First-principles data

compound & symmetry & system & measured & method & result \\
\hline
InGaN2 & P3m1 & -3% uniaxial strain along [1-100] & - & DFT-PBE & strain energy 7.379 meV/atom; longitudinal stress in uniaxial tension (+) or compression (−) -5.526 GPa \\
Al$_4$Cu$_2$NiPt & Pmmm & -3% biaxial strain in the (001) plane & - & DFT (LDA) & computed VBM–CBM gap 0.00 eV \\
Cu$_2$NiZn & P4/mmm & - & volume 12.01 Å³/atom (diffraction) & DFT-PBE & mean atomic volume 12.0 Å3/atom \\
AsPTa$_2$ & Imm2 & -3% biaxial strain in the (001) plane, other dimensions held & - & DFT-PBE & density of states N(E) averaged over approximately E$_F$ ± 0.2 eV 0.130 states/eV per atom; strain energy 48.80 meV/atom; mean biaxial stress (tension positive) -16.53 GPa \\